In experiments on LiYO2 (P21/c), the volume is 12.87 Å³/atom (diffraction).
Task: estimate the r2SCAN result for orthorhombic LiYO₂ (No. 62).
Answer: volume 12.4 Å³ per atom

Task: estimate the r2SCAN result for cubic LuNi₃H (No. 221).
Answer: volume 11.0 Å³ per atom

Task: estimate the r2SCAN result for monoclinic copper zirconate (CuZrO₃) (No. 14).
Answer: volume 11.2 Å³ per atom

Q: What does r2SCAN give for Ni5PdO8 (Pmmm)?
A: The volume is 10.2 Å³ per atom.

Q: What does r²SCAN+rVV10 give for monoclinic ZrSnW₂N₆ (No. 15)?
A: The volume is 14.7 Å³ per atom.

Task: estimate the r2SCAN result for NdTb2O5 (R-3m).
Answer: volume 14.3 Å³ per atom

Q: What does r²SCAN+rVV10 give for trigonal FeSnAs (No. 164)?
A: The volume is 19.6 Å³ per atom.

Task: estimate the r2SCAN result for monoclinic SrNbVO₆ (No. 5).
Answer: volume 14.8 Å³ per atom

Q: What does r2SCAN give for orthorhombic Cu₂Ru₂O₅ (No. 33)?
A: The volume is 10.5 Å³ per atom.

Task: estimate the r2SCAN result for CaAgSe2 (Fd-3m).
Answer: volume 23.9 Å³ per atom

Q: What does r2SCAN give for monoclinic Cu₂Zn₃O₄ (No. 9)?
A: The volume is 11.8 Å³ per atom.

In the lab, Sb (Pm-3m) shows a volume of 31.55 Å³/atom (diffraction).
Task: estimate the r²SCAN+D4 result for rhombohedral antimony (Sb) (No. 166).
Answer: volume 32.5 Å³ per atom